DFT results

CoNiAc2O6 (space group P-3m1) was studied in r²SCAN+U, where its formation energy per atom equals -2.50 eV per atom. Within DFT (r2SCAN), K2CaSnO4 (space group P2/m) is found to have a V/N of 14.9 A^3/atom. MgTl2O4 (space group P4122) was studied in hybrid DFT (HSE06), where its magnetic moment per atom equals 0.00 μB per atom. As measured, MnBi (P63/mmc) has a formation enthalpy of -4.7 kcal/mol (298 K). Within DFT (r2SCAN), low-temperature phase MnBi (space group P63/mmc) is found to have a formation energy per atom of -0.04 eV per atom. CsNiO2 (space group I-42d) was studied in PBE+U, where its D_calc equals 5.08 g/cc. V4Os3Si (space group Im-3m) (no spin) was studied in DFT (r2SCAN), where its modulus of elasticity in shear equals 36 GPa and its E equals 102 GPa. The (111) surface of W2TcIr (space group Pmm2) was studied in DFT (r2SCAN), where its surface energy per unit area equals 2.88 J/m². When YBr3 (FeCl3 type, R-3) is measured, the density is 3.95 g/cm³. yttrium bromide (space group C2/m) was studied in r²SCAN+D4, where its D_calc equals 3.84 g/cc. AcCl2F (space group P63/mmc) was studied in rev-vdW-DF2, where its calculated band gap of the free-standing monolayer equals 5.27 eV. europium(II) metaborate (space group Aea2) was studied in DFT (r2SCAN), where its formation energy per atom equals -2.86 eV per atom. Experimentally, Ag2KAsO4 (I-42m) has a volume of 15.42 Å³/atom (293 K, diffraction). Within DFT (r2SCAN), Ag2KAsO4 (space group I-42m) is found to have a V/N of 15.3 A^3/atom. Experimentally, AuLi2Ge (F-43m) has a volume of 14.68 Å³/atom (diffraction). AuLi2Ge (space group F-43m) was studied in DFT (r2SCAN), where its V/N equals 14.7 A^3/atom.